[optPBE-vdW] PdCuSn4 (Fmmm), Cd substituting for Cu, 1 in 4 (remark: doubtful: it includes the strain energy of another functional's geometry): ΔE_sub = -0.05 eV
[HSE06] In2GaAl3As6 (P3m1), neutral As interstitial, 36-atom cell: calculated width of the largest electronic gap close to EF = 0.568 eV, calculated energy separation between the highest filled and lowest empty states = 0.000 eV
[PBEsol] LaPt4Ag (F-43m): DOS within ~0.4 eV of EF = 0.572 states/eV per atom
[r2SCAN] Y2Ir3GaSi4 (P-4m2), Al substituting for Ga, 1 in 4: unit-cell parameter a = 4.081 Å, c lattice constant = 10.11 Å, doped-site bond distance d_avg, averaged over the 4 nearest neighbours = 2.531 Å, relative variation of the volume per atom = 0.040 %
[rVV10] PdF4 (Cmce), two-dimensional crystal, 3 ML: cleaving energy = 0.34 J/m²
[HSE06] KAgRuF6 (P312), neutral H interstitial, relative to the pure elements, supercell of 27 atoms (remark: doubtful: it includes the strain energy of another functional's geometry): ΔEf = -0.02 eV
[HISS] MnCu3Al4 (110) surface (P4/mmm), 6.2 Å slab: calculated bandgap energy = 0.00 eV
[r2SCANh] ordered Ba0.5Sr1.5Cu2O3 (P1): calculated bandgap energy = 3.07 eV
[PBEsol] TaW2 (I4/mmm), neutral W vacancy, 27-atom cell, W-rich: ΔEf = 4.19 eV
[PBEsol] VMn2Al5 (I4/mmm): unit-cell parameter a = 3.815 Å, c lattice constant = 14.95 Å
[r2SCAN] TiCrAl4Ga2 (P4/mmm): net magnetic moment μ = 0.26 μB/atom
[mBEEF] KCrS2 (11-20) surface (P-3m1), 3.6 Å slab: maximum atom-resolved spin moment = 3.095 Bohr magnetons
[EV93] MgCdS2 (Pna21), (010) surface, 12.2 Å film: electron affinity (EA) = 3.07 eV
[GAM] WMo2Ru3 (11-20) surface (P-6m2), 4.1 Å slab (remark: doubtful: it includes the strain energy of another functional's geometry): specific surface energy = 3.11 J/m²
[r2SCAN+rVV10] Ti2ZrMoSe3S5 (Cm): cell volume per atom = 21.1 Å³ per atom
[r2SCAN] Pd5AuIn6 (P2/m): unit-cell parameter a = 4.652 Å, b = 6.551 Å, c lattice constant = 7.350 Å
[r2SCAN] Au3Ge2 (100) surface (P-1), 19.5 Å slab: specific surface energy = 0.56 J/m²
[rev-vdW-DF2] Pd5Au7 (C2/m), (100) surface, 19.3 Å film: DOS within ~0.2 eV of EF = 0.596 states/eV per atom
[HSEsol] SrRuCoAs2 (I-4m2), K on the Sr site, 1 of 5 replaced: DOS within ~0.4 eV of EF = 0.248 states/eV per atom
[HSE06] Hf2Zr3C2N3 (R3m), P on the C site (next to 3 Hf and 3 Zr), 1 of 8 replaced: DOS within ~0.4 eV of EF = 0.203 states/eV per atom
[HSE06] MnRhSi (Pnma), Ni substituting for Rh, 12.5% Ni: DOS within ~0.4 eV of EF = 0.227 states/eV per atom, spin polarization ratio near the Fermi energy = -15.25 %, total spin moment ms of the cell = 30.52 Bohr magnetons, maximum atom-resolved spin moment = 3.965 Bohr magnetons
[HSE06] ordered AlP0.25As0.75 (Pmn2_1), neutral P antisite on the Al site (site 2 of 4), relative to the pure elements, supercell of 32 atoms (remark: doubtful: it includes the strain energy of another functional's geometry): ΔEf = 3.24 eV
[optB88-vdW] La4Ir3Cu (Pmm2), neutral Ir vacancy (site 3 of 3), 32-atom cell, from the pure elements (remark: doubtful: it includes the strain energy of another functional's geometry): ΔEf = 1.36 eV
[MS1] Co2NiTe6 (P-31m), two-dimensional crystal, 1 monolayer (remark: doubtful: it includes the strain energy of another functional's geometry): formation energy from the elements = -0.26 eV per atom
[HSE06] SrBi2O6 (P-31m), Mg on the Bi site, 1 of 6 replaced: ΔE_sub = 1.83 eV
[r2SCAN+D3(BJ)] La2ZnIrO6 (P21/c), (010) surface, 11.5 Å film: net magnetic moment μ = 0.10 μB/atom
[HSEsol] Ni2AuSn4 (R-3m), (11-20) surface, 8.4 Å film: DOS within ~0.2 eV of EF = 0.497 states/eV per atom
[HSE06] beta-MoB2, Cl on the B site (site 2 of 2), 1 of 16 replaced (remark: doubtful: it includes the strain energy of another functional's geometry): ΔE_sub = 9.83 eV
[PBEsol] CsIO3 (Pmn2_1) (remark: doubtful: it relaxed to a cell whose proportions differ from the given one's by over 8%): calculated width of the largest electronic gap close to EF = 2.690 eV, calculated energy separation between the highest filled and lowest empty states = 2.690 eV; vs expt.: CsIO3 (R3m): band gap = 4.2 eV (powder)
[r2SCAN+rVV10] InN (F-43m), Li substituting for In, 1 in 27: ΔE_sub = 3.01 eV
[PBEsol] Sc3Zr (P63/mmc): formation energy from the elements = 0.01 eV per atom
[r2SCAN] TiCoAl2 (11-20) surface (R-3m), 4.1 Å slab: net magnetic moment μ = 0.67 μB/atom